formula & symmetry & case & functional & remark & result & observed \\
\hline
BCu₂InSe₄ & Aem2, No. 39 & - & r²SCAN & - & cell volume per atom 21 Å^3/atom & - \\
AlB2-type manganese diboride & P6/mmm, No. 191 & - & PBEsol & not the ground state & cell volume per atom 7 Å^3/atom & volume 7.93 Å³/atom (diffraction) \\
scandium(III) telluride & Fddd, No. 70 & P = 2 GPa & HSE06 & - & lattice parameter a 8.154 Å; b 11.54 Å; c 24.40 Å; ρ 5.472 g/cm3; average nearest-neighbor distance 2.883 Å; shortest Sc nearest-neighbour distance 2.880 Å & Sc2Te3 (Fddd): a = 8.222, b = 11.629, c = 24.608 Å (298 K, diffraction, on the paper's own axes); Sc2Te3 (phase not stated) at ambient pressure: density 5.29 g/cm³ \\
CaCuLuS₃ & Cmcm, No. 63 & - & r²SCAN & - & enthalpy of formation -1.9 eV/atom & - \\